* BiSb3Se3Te3 (space group Cm), sheet, 1 layer thick: r2SCAN meta-GGA (remark: doubtful) EA 4.57 eV
* hafnium titanium nitride HfTiN2 (space group P4/mmm): r²SCAN+rVV10 (remark: doubtful: it includes the strain energy of another functional's geometry) ΔEf -2.03 eV per atom
* Ga4PAs3(010) surface (space group Cm), 4.0 Å slab: DFT (PBEsol) computed smallest direct gap 1.780 eV; vs observed: Ga4PAs3 (alloy, F-43m): band gap = 1.72 eV (film, photoluminescence)
* RbYCdAs2 (space group Cmc21): PBE+rVV10L computed smallest direct gap 0.852 eV
* BaAu2 intermetallic (space group P6/mmm), (11-20) surface, 12.0 Å slab: PBE+D3(BJ) (remark: doubtful) DOS within ~0.2 eV of EF 0.270 states/eV per atom
* CdZn4S4Se (space group R3m): Stillinger-Weber (force field) second-order elastic constant C44 30.60 GPa, ν_VRH 0.316, longitudinal wave velocity of the polycrystalline aggregate 5.285 km s⁻¹, transverse elastic wave velocity in the polycrystal 2.739 km s⁻¹, Debye temperature from elastic wave velocities 328.8 K
* rock-salt titanium(III) nitride(110) surface (space group Fm-3m), 10.5 Å slab: DFT (PBEsol) DOS within ~0.2 eV of EF 0.463 states/eV per atom
* orthorhombic silicon monophosphide: PBE+D3(BJ) ΔEf -0.14 eV per atom; vs observed: formation enthalpy = -15 kcal/mol
* GaB5Sb2As4 (space group Cm): DFT (PBE) ΔEf 0.20 eV per atom
* zinc-blende HfC (space group F-43m), (110) surface, 3.5 Å film: PET-OMat-S (machine-learned potential) γ_surf 1.86 J/m²; vs observed: HfC (phase not stated): mean surface energy = 2.13 J/m² (1723 K, multiphase equilibrium)
* In3P2As (space group I4/mmm): r2SCAN meta-GGA DOS within ~0.2 eV of EF 0.491 states/eV per atom
* In2AlGaP3As (space group Pmm2): DFT (PBE) (remark: doubtful) εs 13.8